Calculated properties

NbWVC$_3$ [Cm, No. 8] was studied in HSEsol, where its computed bandgap energy equals 0.00 eV.

CaBi$_2$S$_4$ [R$\bar{3}$m, No. 166] was studied in rVV10, where its bulk elastic modulus equals 41 GPa.

BaPb$_2$SnTe$_4$ [P2/m, No. 10] was studied in DFT-PBEsol, where its volume equals 35.0 A^3/atom.

Within hybrid DFT (HSE06), YRhIn$_2$ [Cmcm, No. 63] ((100) plane strained biaxially by +1.6%) (remark: without LO-TO splitting) is found to have a top zone-centre optical mode of 176 1/cm.

WTaNb$_2$C$_2$ [P3m1, No. 156] was studied in PET-OMAD-S (machine-learned potential), where its elastic stiffness coefficient c$_{44}$ equals 56.16 GPa, its Poisson's ratio (Voigt–Reuss–Hill average) equals 0.332, its polycrystalline longitudinal elastic wave velocity v$_l$ equals 5.345 km s⁻¹, its transverse wave speed c$_T$ in a polycrystalline solid equals 2.680 km s⁻¹ and its elastic-constant Debye temperature T$_D$ equals 377.2 K.

Within SevenNet-l3i5 (machine-learned potential), LaP2RhRu [#119] (remark: without LO-TO splitting) is found to have a top zone-centre optical mode of 345 1/cm.

Within DFT (r2SCAN), Ga$_3$B$_2$P$_3$Sb$_2$ [R3m, No. 160] ((0001) plane strained biaxially by +1%) is found to have a min. optical phonon freq. at Γ (imag. as negative) of 43.45 1/cm.

wurtzite BN was studied in non-SCC DFTB (tight binding) (remark: without LO-TO splitting), where its top zone-centre optical mode equals 962 1/cm. Measurements on BN (hexagonal, P63/mmc) find a highest zone-centre phonon of 1370 cm⁻¹ (Lorentz oscillator parameters from literature infrared data).